First-principles data

Experiment gives In0.5Al0.5N (alloy, wurtzite, P63mc) an optical gap of 2.56 eV (film, sputtered on sapphire, degenerate n-type 10^20-10^21 cm-3, Burstein-Moss shifted).
Q: What does PBE0@PBE give for ordered In0.5Al0.5N (R3m, No. 160) (under 1.5 GPa pressure)?
A: The theoretical minimum vertical band gap is 2.554 eV.

In experiments on unstrained BiOF (P4/nmm), the band gap is 3.4 eV.
Task: estimate the HSE06@PBE result for BiOF (bismuth oxide fluoride) (R-3m, No. 166) ((0001) plane strained biaxially by -2.4%).
Answer: theoretical minimum vertical band gap 4.408 eV

Experiment gives Cd0.6Zn0.4Se (alloy, hexagonal wurtzite, P63mc) a band gap of 2.2 eV (film, 300 K, optical transmission).
Q: What does r²SCAN give for ordered Cd0.6Zn0.4Se (R3m, No. 160)?
A: The theoretical minimum vertical band gap is 1.115 eV.

Q: What does HSE06@PBE give for a nanosheet of GaP (gallium(III) phosphide)?
A: The theoretical minimum vertical band gap is 2.967 eV.

Task: estimate the SCAN result for MgZrO3 (magnesium zirconate) (I4/mcm, No. 140).
Answer: theoretical minimum vertical band gap 2.633 eV

When unstrained SrTiO3 (perovskite, Pm-3m) is measured, the smallest direct gap is 3.75 eV (ellipsometry).
Task: estimate the HSE06 result for cubic SrTiO3 (Pm-3m) (+1% uniaxial strain along [001]).
Answer: theoretical minimum vertical band gap 3.621 eV

Task: estimate the HSE06 result for AlIn5Sb6 (P3m1, No. 156).
Answer: theoretical minimum vertical band gap 0.621 eV

Q: What does HSE06@PBE give for ordered Ge0.5Si0.5C (I-42d, No. 122)?
A: The theoretical minimum vertical band gap is 2.389 eV.

Task: estimate the LDA result for a nanosheet of ordered TiS1.5Se0.5 (uniaxial Δa/a0 = -1%, with a the shortest lattice vector).
Answer: theoretical minimum vertical band gap 0.202 eV

Q: What does HSE06 give for LiAuRe2O8 (I-4)?
A: The theoretical minimum vertical band gap is 2.425 eV.

As measured, LiBr (Fm-3m) has a band gap of 7.6 eV.
Q: What does r²SCAN give for rock-salt lithium bromide?
A: The theoretical minimum vertical band gap is 5.842 eV.

Task: estimate the PBEsol result for a nanosheet of GaTe (gallium(II) telluride) (+3% in-plane uniaxial strain perpendicular to the shortest lattice vector, other dimensions fixed).
Answer: theoretical minimum vertical band gap 1.665 eV